First-principles data

Ba$_2$Sc$_2$CuAgSe$_6$ (space group Pm) / LDA (remark: doubtful: it includes the strain energy of another functional's geometry) / ΔH$_{mix}$ relative to BaScCuSe$_3$ (P21/m) and BaScAgSe$_3$ (P21/m): 9.748 meV/atom
BiSbSSeTe (space group Pm) / rev-vdW-DF2 / atomic volume: 29.5 Å^3/atom
Zr$_3$TiSe$_8$ (space group R-3m), In dopant on a Zr site (In$_\text{Zr}$), 1 in 6 / optPBE-vdW / substitution energy: 3.72 eV
GaB$_2$As$_2$Sb (space group Imm2), (100)-oriented surface, 3.5 Å film / r²SCAN / surface formation energy: 0.58 J m-2
BaAs$_2$Te$_2$Se$_6$ (space group P-1) / PBEsol / a-axis length: 5.481 Å / unit-cell edge length b: 7.171 Å / unit cell dimension c: 8.623 Å
ZrIr$_4$Sn$_6$ (space group I-42m), (001)-oriented surface, 9.6 Å film / LDA / workfunction: 4.62 eV
RuN$_2$ (space group Pnnm), C dopant on a N site (C$_\text{N}$), 25% C / LDA / DOS near E$_F$ (about ±0.4 eV): 0.427 states/eV per atom
In$_2$Ga$_4$Te$_3$S$_3$ (space group Cm), isolated sheet, 2 layers / rVV10 / hole effective mass m$_h$* harmonically averaged over directions: 0.282 m₀
Ru$_2$CoNi$_2$Al$_5$ (space group P4/mmm) / PBEsol+SOC / calculated energy gap: 0.00 eV
Mn2CoAl (space group F-43m), Ag substituting for Mn (next to 4 Al and 4 Mn), 6.25% Ag / N12 (remark: doubtful: the moment doesn't fit the electron count, so bands are partly filled on this k-mesh) / total spin moment m$_s$ of the cell: 20.17 μ_B / highest spin moment of any atom: 2.337 μ_B
PdNi$_4$ (space group I4/mmm) / PET-OMat-S (machine-learned potential) / Voigt–Reuss–Hill shear modulus: 79.72 GPa / polycrystalline Young's modulus (Hill): 210.2 GPa / C11: 311.7 GPa / C12: 108.2 GPa / C13: 165.4 GPa / C33: 238.5 GPa
SrMnTeO$_6$ (space group P312), (11-20)-oriented surface, 10.2 Å film / HSE12 / calculated energy gap: 3.64 eV
In$_2$Se$_3$S$_2$ (space group Cm) / MS-PBEl (remark: doubtful: it includes the strain energy of another functional's geometry) / ΔH$_{mix}$ relative to In$_2$Se$_5$ (C2/m) and In$_2$S$_5$ (C2/m): 36.14 meV/atom
BiSb$_3$Te$_6$ (space group Imm2) / HISS / calculated energy gap: 0.00 eV; vs expt.: BiSb3Te6 (alloy, R-3m): band gap = 0.17 eV (FTIR absorption edge)
SnGeBi$_4$Te$_8$, isolated sheet / PBEsol / electron affinity (EA): 4.33 eV
Zr$_3$SSe$_3$Te$_2$ (space group P3m1), As dopant on a Te site (As$_\text{Te}$) (site 1 of 2), 1 in 8 / MACE-MPA-0 (machine-learned potential) (remark: doubtful: it includes the strain energy of another functional's geometry) / substitution energy: 1.08 eV
Cu2HgSiSSe3 (space group Cm) / MS-PBEl / electron effective mass m*: 0.08 m₀
CuCd2GaS4 (space group Cm), Sn substituting for Ga, 1 in 4 / HSE06 (remark: doubtful: a missing or small moment may come from starting with too little spin, or none) / calculated E$_{LUMO}$ − E$_{HOMO}$: 0.000 eV / total spin moment m$_s$ of the cell: 0.000 μ_B / highest spin moment of any atom: 0.000 μ_B
In$_4$Ga$_4$S$_3$Se$_5$ (space group P3m1) / rVV10 / calculated E$_{LUMO}$ − E$_{HOMO}$: 0.169 eV
Cr$_2$Ti$_3$NbN$_6$ (space group P3m1) / PBEsol / DOS near E$_F$ (about ±0.4 eV): 0.467 states/eV per atom / spin polarization ratio near the Fermi energy: 8.73 % / highest spin moment of any atom: 1.990 μ_B
BaPbSrCaTe$_4$ (space group P2/m) / LDA (remark: doubtful: it includes the strain energy of another functional's geometry) / ΔH$_{mix}$ relative to Ba$_2$SrCaTe$_4$ (P2/m) and Pb$_2$SrCaTe$_4$ (P2/m): 22.32 meV/atom
Sn2F3Cl (space group P213), neutral Sn vacancy (site 1 of 2), 24-atom cell, from the pure elements / rMS-RPBEl (remark: doubtful: it includes the strain energy of another functional's geometry) / formation energy: 1.63 eV
WCr (space group P4/nmm), (001)-oriented surface, 12.0 Å film / PBEsol / DOS near E$_F$ (about ±0.2 eV): 1.026 states/eV per atom
Ca$_2$V$_2$O$_7$ (space group C2/m), (110)-oriented surface, 5.6 Å film / PBEsol+U (remark: doubtful: it includes the strain energy of another functional's geometry) / surface formation energy: 0.69 J m-2